Within r2SCAN+U, Ti2V(PO4)3 in Cmcm is found to have a V/N of 11.1 Å^3/atom. orthorhombic Sc$_{3}$GeSe$_{2}$ in Immm, No. 71 was studied in phonons alone in r2SCAN, at 300 K, where its electronic mean free path ℓ at T = 300 K from r²SCAN, with any spin–orbit coupling correction included equals 10.3 nm and its intrinsic (phonon-limited) resistivity ρ$_{e}$-ph at T = 300 K (r²SCAN plus SOC correction, if any) equals 19.64 μΩ-cm. Within r2SCANh, of the electrons alone, at long wavelengths, trigonal Bi$_{2}$Ca$_{4}$O$_{9}$ in P$\bar{3}$c1, No. 165 is found to have a Δn of 0.023 and an index of refraction (n) of 1.948. rhombohedral CrInF$_{6}$ in R$\bar{3}$, No. 148 was studied in HSE06, where its theoretical band-gap energy equals 4.96 eV. Within r²SCAN, Mo3B in Cmcm is found to have a bulk modulus K of 287 GPa. A (10$\bar{1}$7) slab of rhombohedral Bi$_{2}$AsSe in R$\bar{3}$m, No. 166 was studied in r2SCAN+rVV10 (remark: perhaps lowered by a distortion), where its surface energy σ equals 0.32 J m⁻². Within r2SCAN, with independent particles, monoclinic ZrHf$_{2}$O in Cc, No. 9 is found to have an extinction coefficient k of the film at 193 nm of 1.82, a refractive index n of the film at 193 nm of 1.63 and a layer thickness d (OD = 3, λ = 193 nm) of 59 nm. Within r²SCAN, tetragonal ordered Hf$_{0.5}$Zr$_{0.5}$N in P4/mmm, No. 123 is found to have a Drude plasma frequency calculated with r2SCAN of 9.06 eV, a r2SCAN resistivity of a square wire of width 8 nm at 300 K of 21.2 μΩ-cm, a phonon contribution to the resistivity at 77 K (Ziman formula, r2SCAN meta-GGA) of 1.73 μΩ-cm, a r2SCAN Drude scattering time τ at 300 K of 4.1 fs, a temperature coefficient of the phonon-limited resistivity at 300 K in r2SCAN of 0.411 % per K and a maximum-to-minimum directional resistivity ratio from the r²SCAN functional of 1.00. Within r²SCAN, TaZn2Al in P4/mmm is found to have a V/N of 14.9 Å^3/atom. Within r²SCAN, SrAu3Ga4 in P4/mmm is found to have a modulus of rigidity (G) of 22 GPa and a Young's modulus of 60 GPa. ε-SnCu$_{3}$ in Pmmn, No. 59 was studied in r²SCAN, where its bulk modulus K equals 125 GPa. Experiment gives it a bulk modulus of 113.8 GPa (ultrasonic pulse-echo). TaNb3Te8 in P2/m was studied in vdW-DF3-opt2, where its volumetric mass density equals 7.74 g/cm^3, its formation energy with respect to competing phases equals 43 meV/atom and its electronic density of states at the Fermi level N(E$_{F}$) equals 0.46 per eV per atom. Within r²SCAN, orthorhombic SnZnCu$_{2}$Se$_{2}$S$_{2}$ in Fmm2, No. 42 is found to have a V/N of 21.4 Å^3/atom. orthorhombic GaTi$_{2}$Ge$_{3}$ in Amm2, No. 38 was studied in linear response in r2SCAN, where its total EPC strength equals 0.22. Within r2SCANh, ErInO3 in P63cm is found to have a static dielectric constant ε$_{0}$ of 12.3. Within r²SCAN, tetragonal Al$_{5}$Zr$_{4}$ in I4/mmm, No. 139 is found to have a V/N of 19.0 Å^3/atom. The (01-15) surface of Y4TeS2 in R-3m was studied in r2SCAN+rVV10, where its work function equals 2.94 eV. Within PBEsol, with HSE06's band energies, chalcopyrite AlCuS$_{2}$ is found to have a percentage of hole resistivity due to acoustic phonon scattering (rounded to the nearest 5%) of 5 %, a hole transport relaxation time τ$_{h}$ of 42 fs, a c-axis hole mobility (tetragonal, trigonal or hexagonal crystal) of 79 cm²/(V s), a μ$_{h}$ (best axis, full matrix elements) of 79 cm²/(V s), a magnitude of the Seebeck coefficient at a hole concentration of 10¹⁸ cm⁻³ in that model of 480 μV/K and a hole density-of-states effective mass (HSE06 bands) of 1.19 m_e. Ag2BeSiTe4 in I-4, #82 was studied in Boltzmann equation in r2SCAN, where its relative coherence contribution to the lattice thermal conductivity at 300 K (BTE, r2SCAN) equals 5.85 %, its lattice thermal conductivity anisotropy ratio κ$_{max}$/κ$_{min}$ at 300 K (BTE, r2SCAN) equals 1.19, its lowest directional κ$_{L}$ at 300 K (r2SCAN, phonon BTE) equals 1.39 W m⁻¹ K⁻¹, its r2SCAN BTE mode-averaged phonon linewidth normalized by frequency at 300 K equals 2.73 % and its κ$_{l}$,avg (300 K, phonon BTE, r2SCAN) equals 1.57 W m⁻¹ K⁻¹. rhombohedral ordered In$_{0.5}$Ga$_{0.5}$F$_{3}$ in R$\bar{3}$, No. 148 was studied in r2SCAN+U, where its modulus of rigidity (G) equals 33 GPa and its Young's modulus equals 73 GPa. Within r²SCAN, the (111) surface of Li5Mg2Ag5 in C2/m is found to have a surface energy σ of 0.76 J m⁻². orthorhombic Ta$_{2}$Ba$_{2}$O$_{7}$ in Cmcm, No. 63 was studied in HSE06, where its theoretical band-gap energy equals 4.35 eV. orthorhombic InHf$_{3}$N in Cmcm, No. 63 was studied in the Boltzmann equation for a metal (r2SCAN, scaled by Ziman's formula, with PBEsol's spin-orbit correction), where its phonon-limited resistivity at 77 K from the Ziman formula (r2SCAN, including any spin-orbit correction) equals 5.48 μΩ-cm. Within Boltzmann equation in the hybrid HSE06, baddeleyite-type TaON is found to have a relative weight of the Wigner coherence term in κ$_{lat}$ at 300 K (BTE with the HSE06 hybrid functional) of 1.18 %, a max-to-min anisotropy ratio of the phonon thermal conductivity at 300 K from HSE06 BTE calculations of 1.10, a lattice thermal conductivity along the least conductive direction at 300 K (BTE, HSE06) of 24.09 W m⁻¹ K⁻¹, a HSE06-BTE average phonon linewidth normalized by frequency at 300 K of 0.84 % and an average lattice thermal conductivity at 300 K (HSE06) of 25.51 W m⁻¹ K⁻¹.